Computed values

crystal & symmetry & case & experimental value & method & remark & result \\
\hline
BaCa2Y & P4/mmm & - & - & PBEsol & without LO-TO splitting & highest Γ-point phonon frequency 158 cm^-1 \\
TaCuAl & I4mm & - & - & r²SCAN+SOC & - & average DOS within approximately ±0.2 eV of the Fermi level 0.399 states/eV per atom; mean Fermi velocity ⟨v$_F$⟩ 5.249 10⁵ m/s \\
barium pyrophosphate & C2/m, monoclinic & on the lattice of Sr2P2O7 & - & r²SCAN & - & calculated VBM–CBM gap 5.36 eV \\
Cd$_5$PbS$_6$ & R3, rhombohedral & - & - & HSE06 & - & E$_{form}$ -0.70 eV/atom \\
CoMn & Pm-3m, cubic & - & - & HSE06 & doubtful; without LO-TO splitting & highest Γ-point phonon frequency 249 cm^-1 \\
ordered MgS$_{0.5}$Se$_{0.25}$Te$_{0.25}$ & Amm2, orthorhombic & - & - & r²SCAN+SOC & - & E$_{form}$ -1.42 eV/atom \\
Ca$_2$CdO$_6$Te & Fm-3m, cubic & - & - & PBEsol & without LO-TO splitting & highest Γ-point phonon frequency 805 cm^-1 \\
HfGeP & P4/nmm & - & - & N12 & - & cell volume per atom 16.4 A^3/atom \\
LuSnTi & P4/nmm, tetragonal & - & - & HISS & - & average DOS within approximately ±0.2 eV of the Fermi level 0.663 states/eV per atom \\
Ga4AsBi3 & P-43m & - & - & r²SCAN+D3(BJ) & - & average DOS within approximately ±0.2 eV of the Fermi level 0.051 states/eV per atom \\
β-Nb2N & P-31m & - & Nb2N (phase not stated): resistivity = 142 μΩ cm (293 K); Nb2N (β, hexagonal close-packed, P63/mmc): resistivity = 142 μΩ cm & r²SCAN & - & phonon contribution to the basal-plane electrical resistivity at room temperature 36.93 μΩ cm; e-ph resistivity at room temperature (I ∥ c) 26.97 μΩ cm; electron-phonon coupling parameter 0.446; mean free path of electrons at room temperature 4.974 nm \\
S$_2$SnZn & P6$_3$mc, hexagonal & - & - & optB88-vdW & - & m$_h$* (harmonic average over directions) 0.604 m0 \\
Rb2TiCl6 & P-3m1 & - & Rb2TiCl6 (Fm-3m): volume = 27.13 Å³/atom (diffraction) & r²SCAN & - & cell volume per atom 27.4 A^3/atom \\
CuIn$_4$Ni & I422, tetragonal & - & - & PET-OMat-S (machine-learned potential) & - & lowest ω$_{opt}$(Γ) (< 0 if imaginary) 71.53 cm^-1 \\
TaMoInC & P-6m2 & - & - & PET-MAD-S 1.6 (machine-learned potential) & - & bulk modulus B$_0$ 155 GPa \\
AlTa & P-6m2, hexagonal & - & - & r²SCAN+D3(BJ)-ATM & - & average DOS within approximately ±0.2 eV of the Fermi level 0.431 states/eV per atom; mean Fermi velocity ⟨v$_F$⟩ 6.383 10⁵ m/s; polarization-averaged intraband plasma energy 5.587 eV; ħω_p,ab 6.406 eV; Drude plasma frequency for light polarized along c 3.401 eV; ρ$_{0λ}$ averaged over transport directions 11.29 10⁻¹⁶ Ω m² \\
Ag2ZnGeSe4 & I-4 & - & - & r²SCAN & - & a-axis lattice constant 6.006 angstrom; lattice parameter c 11.01 angstrom; mass density 5.599 g/cm³; average nearest-neighbor distance ⟨d$_{NN}$⟩ 2.460 angstrom \\
Ni3In & Pm-3m & +1.2% uniaxial strain along [001] & - & r²SCAN & - & cell volume per atom 12.7 A^3/atom \\
Cs$_2$S$_2$Se$_2$SrZn$_2$ & C2/m, monoclinic & - & - & r²SCAN & - & static relative permittivity 9.3 \\
AuNiTi$_4$ & P4/mmm, tetragonal & - & - & PBEsol & - & bulk modulus B$_0$ 152 GPa \\
AlPtS2 & R-3m & - & - & HSE06 & - & average DOS within approximately ±0.2 eV of the Fermi level 0.282 states/eV per atom; mean Fermi velocity ⟨v$_F$⟩ 5.553 10⁵ m/s \\
MoP & P-6m2 & +0.75% shear strain between [11-20] and [1-100] & - & HSE06 & - & lowest ω$_{opt}$(Γ) (< 0 if imaginary) 421.2 cm^-1 \\
K2InI5 & C2 & - & - & CAM-B3LYP+SOC & - & cell volume per atom 52.7 A^3/atom \\
Ca$_6$OSn$_2$ & Fm-3m, cubic & - & - & r²SCAN & without LO-TO splitting & highest Γ-point phonon frequency 327 cm^-1 \\
NbSe$_2$Sn & P-6m2, hexagonal & - & - & PBEsol+DMFT & - & largest paramagnetic-state d-shell local moment at long times 0.073 Bohr magnetons; maximum instantaneous local moment of a d shell 1.697 Bohr magnetons; effective mass enhancement 1.066 \\
TaP & I41md & -1.2% uniaxial strain along [001] & - & r²SCAN & - & average Poisson strain 0.312 % \\
Au$_3$InSc$_4$ & R-3m, rhombohedral & at 4.5 GPa & - & PET-OMat-S (machine-learned potential) & - & cell volume per atom 19.6 A^3/atom \\
ordered Li$_3$Sb$_{0.5}$As$_{0.5}$ & P4/mmm, tetragonal & 1 + 1 superlattice & - & r²SCAN & - & m$_h$* (harmonic average over directions) 0.328 m0 \\
ZrNiSb & P63mc & - & - & PBEsol+DMFT & - & largest paramagnetic-state d-shell local moment at long times 0.022 Bohr magnetons; maximum instantaneous local moment of a d shell 0.958 Bohr magnetons; effective mass enhancement 1.081 \\
GaP & P42/mnm & - & GaP (F-43m): volume = 20.24 Å³/atom (diffraction) & GFN1-xTB (tight binding) & - & cell volume per atom 23.7 A^3/atom \\
La$_2$N$_2$Zn & I4/mmm, tetragonal & - & - & optB86b-vdW & - & calculated VBM–CBM gap 0.00 eV \\
MgLaCu2 & P63/mmc & - & - & AM05+SOC & doubtful: it includes the strain energy of another functional's geometry & E$_{form}$ -0.11 eV/atom \\